## Li2O (space group Pnma), +0.8% uniaxial strain along [100]
rigid-ion Morse (force field) results
mean atomic volume: 7.8 A^3/atom
measured: unstrained Li2O (Fm-3m): volume = 8.18 Å³/atom (diffraction)

## Ba2AgSi (space group No. 160)
r²SCAN results
ρ_0λ within the basal plane: 32.95 10⁻¹⁶ Ω m²
(ρλ)_c: 194.2 10⁻¹⁶ Ω m²

## ordered Mo0.5W0.5Ge2 (space group No. 65)
PBEsol results
mean atomic volume: 14.9 A^3/atom

## MgZn5S4Se2 (space group No. 156), ε_biax = +1% in the (0001) plane
optPBE-vdW results
E_strained − E_unstrained: 1.490 meV atom⁻¹
mean in-plane stress (negative in compression): 1.190 GPa